Simulation summary

4H-Cu / PW91 / density of states within about 0.2 eV of the Fermi level: 0.301 states/eV per atom / mean Fermi velocity: 9.974 10⁵ m/s
In2GaAsSb2 in Imm2, (0 1 0) surface, 20.2 Å film / SCAN (remark: doubtful: the k-points may have missed a band edge, or a crossing of bands) / ionization energy: 4.7 eV
TaNb3N4 in Pmm2, neutral C interstitial (C(i)), 32-atom cell, from the pure elements / DFT (PBEsol) (remark: doubtful: it includes the strain energy of another functional's geometry) / defect formation energy: 5.8 eV
In in I4/mmm, (110) surface, 4.9 Å film / DFT (PBE) / density of states within about 0.2 eV of the Fermi level: 0.765 states/eV per atom
RuCo5 in C2/m / DFT (PBEsol) (remark: doubtful) / density of states within about 0.2 eV of the Fermi level: 1.508 states/eV per atom / spin polarisation near the Fermi level: -27.16 %
Fe2B in I4/mcm / DFT (PBEsol) / density of states within about 0.4 eV of the Fermi level: 0.867 states/eV per atom / spin polarisation near the Fermi level: -6.17 % / largest spin moment on one atom: 1.649 μB; vs experiment: ordered moment 1.9 μB (tetragonal CuAl2-type, for Fe)
delafossite CuGaO2 in R-3m, (11-20) surface, 8.9 Å film / r²SCAN+D4 / ionization energy: 4.7 eV
ZnSiN2 in R3m, (11-20) surface, 7.7 Å film / DFT (PBE) / electron affinity: 4.3 eV
ZrCuSiAs in P4/nmm / DFT (PBEsol) / energy of formation: -0.7 eV/atom
RuCo3Ni2 in Pmmm, (1 1 0) surface, 6.1 Å film / PET-OMat-S (machine-learned potential) / surface energy: 2.1 J/m2
BiSbTe3, Si dopant on a Sb site (SiSb) in a sheet, under +0.8% of biaxial strain in its plane, 14.3% Si / HSE06 hybrid DFT / electron affinity: 4.9 eV
MoP2 in C2/m / DFT (PBE) (remark: doubtful: it includes the strain energy of another functional's geometry) / energy of formation: -0.5 eV/atom
Ge3Si in P3m1, neutral Ge vacancy (VGe) (site 6 of 6), 32-atom cell, Ge-rich / PET-MAD-S 1.6 (machine-learned potential) / defect formation energy: 2.6 eV
ZrTaC2 in P4/mmm / DFT (PBE) / lattice constant a: 3.245 Å / lattice constant c: 4.562 Å / density: 10.24 g/cm³ / mean distance to the nearest neighbour: 2.281 Å / shortest distance between two atoms: 2.281 Å
GeCrTe3 in R-3, neutral interstitial Cr (Cr(i)), 30-atom cell / rev-vdW-DF2 (remark: doubtful: the moment doesn't fit the electron count, so bands are partly filled on this k-mesh) / net spin moment of the cell: 20.21 μB / largest spin moment on one atom: 3.154 μB
B1 PbS / r2SCAN meta-GGA / lattice constant a: 5.973 Å; vs experiment: a = 5.92 Å (galena)
SrCu2O3 in Pmmn / DFT (PBE) / density of states within about 0.4 eV of the Fermi level: 0.311 states/eV per atom
Cu3Au-type AuAg3, (1 1 1) surface, 7.2 Å film / DFT (PBE) / mean distance to the nearest neighbour: 2.921 Å / distance between the film's outermost nuclei: 4.787 Å / shortest distance between two atoms: 2.911 Å
cubic NiP2 in Pa-3, (001) surface, 5.4 Å film / WC / calculated band gap: 0.2 eV; vs experiment: bulk NiP2 (C2/c): optical gap 0.73 eV (300 K, direct)
BaCr2As2 in I4/mmm, (1 0 1) surface, 7.6 Å film / r2SCAN meta-GGA (remark: not the ground state; doubtful) / work function: 3.6 eV
SnGe7Si2 in Cm, As dopant on a Ge site (AsGe) (site 4 of 7), 1 in 21 / r2SCAN meta-GGA / substitution energy: 0.7 eV
fluorite-type PtAl2 in Fm-3m, (1 1 1) surface, 13.6 Å film / r2SCAN meta-GGA / work function: 4.2 eV
CuNi3 in Pm-3m / DFT (PBEsol) / volume: 11 Å³/atom
monoclinic AlNbO4, (1 0 0) surface, 17.5 Å film / DFT (PBE) / surface energy: 1.4 J/m2
α-Ge, (1 1 0) surface, 8.0 Å film, hydrogen-capped / DFT (PBEsol) / ionization energy: 4.4 eV
B2NP in R3m, (11-20) surface, 4.4 Å film / DFT (PBE) / mean distance to the nearest neighbour: 1.616 Å / distance between the film's outermost nuclei: 3.624 Å / shortest distance between two atoms: 1.452 Å
ZrTi3S6O2 in Amm2 / DFT (PBE) / density: 3.501 g/cm³ / mean distance to the nearest neighbour: 2.178 Å / lattice constant a: 6.520 Å / lattice constant b: 8.317 Å / lattice constant c: 8.032 Å / mean distance from O to its 3 nearest neighbours: 2.037 Å
TaNb5N6 in P-6 / DFT (PBE) (remark: doubtful: it includes the strain energy of another functional's geometry) / energy of mixing from TaN and NbN in the P-62m structure: -6.335 meV/atom
Pt2Ni2SiGe3 in Pm, Pb dopant on a Pt site (PbPt) (next to 5 Ge, 4 Ni and 1 Si), 1 in 8 / optB88-vdW / density of states within about 0.4 eV of the Fermi level: 0.396 states/eV per atom
PdPt3Ge2Si2 in Pm / PET-OMat-S (machine-learned potential) / shear modulus (Hill average): 51.37 GPa / Young's modulus (Hill average): 138.2 GPa / highest zone-centre vibration of the computed cell: 381.2 cm⁻¹ / energy of mixing from Pt2GeSi and Pd2GeSi in the Pmn21 structure: -9.988 meV/atom
Al2AsP in Pmc21 / DFT (PBE) (remark: doubtful: it includes the strain energy of another functional's geometry) / energy of formation: -0.5 eV/atom
trigonal K3NaCr2O8, neutral Cr vacancy (VCr), 28-atom cell, from the pure elements / r2SCAN meta-GGA (remark: doubtful: it includes the strain energy of another functional's geometry) / defect formation energy: 14.2 eV